Simulation summary

Crystal; Space group; System; Theory; Remark; Result; experiment
orthorhombic CaVO3; -; -; DFT-r2SCAN; -; "cell parameter a 5.328 angstrom; lattice constant b 7.496 angstrom; unit cell dimension c 5.292 angstrom; D_calc 4.369 g/cc; nearest-neighbor distance averaged over all atoms 1.999 angstrom"; b = 7.543 Å (orthorhombic GdFeO3-type perovskite, four-axes X-ray diffraction, on the paper's own axes), density = 4.291 g/cm³ (perovskite type, X-ray cell volume)
monoclinic K2HgSiSSe3; Cm; -; DFT-PBEsol; -; cell volume per atom 27.9 Å^3/atom; -
trigonal NiGa4; P3121; -; SevenNet-l3i5 (machine-learned potential); -; incompressibility 63 GPa; -
tetrataenite (NiFe); -; shear strain of +2.25% between the [001] and [100] directions; PBEsol+SOC; -; "DOS within ~0.2 eV of E_F 0.637 states/eV per atom; max. atomic spin moment m_s 2.529 μ_B; largest orbital moment magnitude on any atom 0.046 μ_B"; unstrained Fe0.5Ni0.5 (alloy, Fm-3m): ordered moment = 2.6 μB (for Fe, neutron diffraction and magnetometry)
γ-TiAl; P4/mmm; +0.75% axial strain in the [110] direction; r²SCAN+rVV10; -; "DOS within ~0.2 eV of E_F 0.806 states/eV per atom; average band velocity magnitude at E_F 4.049 10⁵ m/s; strain energy E_s 0.364 meV per atom; stress along the uniaxial loading direction (positive for tension) 1.101 GPa"; -
orthorhombic CuFeCoSnGe; Pmma; parallel spin configuration; DFT-PBEsol; -; magnetic moment 0.25 Bohr magnetons per atom; -
tetragonal NiZr4N5; I4/m; -; PBEsol+DMFT; -; "long-time d-shell moment in the paramagnet (maximum over sites) 0.910 μ_B; maximum instantaneous local moment of a d shell 1.025 μ_B"; -
orthorhombic Hg2Pt2Ga; Immm; -; DFT-PBEsol; -; DOS within ~0.2 eV of E_F 0.351 states/eV per atom; -
CoPtAgAl3; I4/mmm; on the lattice of CoNiAgAl3; DFT-r2SCAN; -; magnetic moment 0.19 Bohr magnetons per atom; -
In4GaP4Bi; R3m; -2% biaxial strain in the (0001) plane; DFT-r2SCAN; -; "cell parameter a 4.127 angstrom; unit cell dimension c 53.23 angstrom; D_calc 5.467 g/cc; nearest-neighbor distance averaged over all atoms 2.522 angstrom; shortest P–neighbor distance in the first coordination shell 2.370 angstrom; maximum distance from P to its first-shell neighbors 2.570 angstrom"; -
monoclinic C6H18Cl4P2Si; P21/c; under 1 GPa pressure; PBEsol+D3; -; computed min. direct gap 4.251 eV; -
Ag3NO3Se; R3c; -; DFT-HSE06; -; computed energy gap 1.83 eV; -
trigonal Pd3CuIn2; P3m1; -; DFT-HSE06; doubtful; DOS within ~0.2 eV of E_F 0.327 states/eV per atom; -
Ge3SeTe2; I4/mmm; -; SevenNet-0 (machine-learned potential); -; "arithmetic mean of the Voigt and Reuss shear moduli 30.73 GPa; polycrystalline Young's modulus (Hill) 78.04 GPa; C11 105.3 GPa; C12 64.17 GPa; C13 4.28 GPa; C33 152.5 GPa"; -
Zr2Pt2GaBi; I-42d; -1% biaxial strain in the (110) plane; DFT-HSE06; -; computed energy gap 1.23 eV; -
L21 Ni2CuSn; -; +1.5% axial strain in the [001] direction; DFT-PBEsol; -; "DOS within ~0.2 eV of E_F 0.540 states/eV per atom; average band velocity magnitude at E_F 6.191 10⁵ m/s; strain energy E_s 0.033 meV per atom; stress along the uniaxial loading direction (positive for tension) -0.043 GPa"; -
trigonal ZrNb3C2P2; P3m1; -; DFT-r2SCAN; -; DOS within ~0.2 eV of E_F 0.246 states/eV per atom; -
monoclinic Ag3Sn5; Cm; -; DFT-r2SCAN; -; avg. NN distance at the Sn site (12 neighbors) 3.350 angstrom; -
rhombohedral Bi2SSe2; R3m; -; r²SCAN+D3(BJ); -; computed energy gap 0.88 eV; -
HfZr7N8O4; Imm2; -; DFT-HSE06; -; computed min. direct gap 2.737 eV; -
monoclinic NaRuFeP2; C2; -; PET-OMat-S (machine-learned potential); -; "arithmetic mean of the Voigt and Reuss shear moduli 67.24 GPa; polycrystalline Young's modulus (Hill) 163.6 GPa; maximum zone-centre phonon frequency ω_max of the modelled cell 412.9 cm^-1; ΔE relative to the I-4m2 configuration -17.62 meV per atom; Hill-averaged Poisson ratio 0.217; isotropic aggregate V_P 5.839 km/s"; -
tetragonal Ti3Fe4Ga; P4/mmm; biaxial ε_∥ = +4.5%, (001) plane; PET-OMat-S (machine-learned potential); -; "strain energy E_s 51.68 meV per atom; direction-averaged in-plane stress σ_ip (positive for tension) 13.21 GPa"; -
tetragonal MnCu5Al; P4/mmm; lattice fixed to that of MnAu5Al; DFT-HSE06; -; magnetic moment 0.00 Bohr magnetons per atom; -
MnFeZrGe2; I-4m2; at 6 GPa; DFT (LDA); -; "DOS within ~0.2 eV of E_F 0.694 states/eV per atom; spin polarization P close to the Fermi level -34.19 %; max. atomic spin moment m_s 2.092 μ_B"; -